Simulation summary

1. GaYCO in R-3m: DFT-PBEsol c13 96.38 GPa, c33 252.0 GPa, c44 89.10 GPa, Poisson's ratio (Hill) 0.241, longitudinal wave velocity of the polycrystalline aggregate 7.060 km/s, transverse acoustic velocity v_T in polycrystalline form 4.125 km/s
2. SiO2 (silica) in Ibam: Tersoff (force field) volume 14.4 Å3/atom; vs measured: SiO2 (P3221): volume = 12.58 Å³/atom (298 K, diffraction)
3. Se2S in C2, +2.4% (010) biaxial strain, out-of-plane dimension fixed: PBEsol+D3 calculated band gap E_g 1.00 eV
4. InGa2AlAs4 in Amm2, -2% uniaxial strain along [100]: PET-OMat-S (machine-learned potential) volume 24.9 Å3/atom
5. Fe2SrSiP in I4mm, at the lattice parameters of CaFe2SiP: MACE-MPA-0 (machine-learned potential) (remark: without LO-TO splitting) highest optical phonon frequency at Γ 389 1/cm
6. Zr2Se in P6_3/mmc, +0.5% equibiaxial strain in (11-20): TPSS density of electronic states g(E) within roughly 0.2 eV on either side of the Fermi level 0.534 states/eV per atom
7. ordered Hf0.5Zr0.5SeTe in P-3m1, -1% equibiaxial strain in (0001): r2SCAN+D3(BJ) lowest zone-centre optic mode frequency (negative when imaginary) 21.77 1/cm
8. W3VCN3 in P-6m2: WC calculated band gap E_g 0.00 eV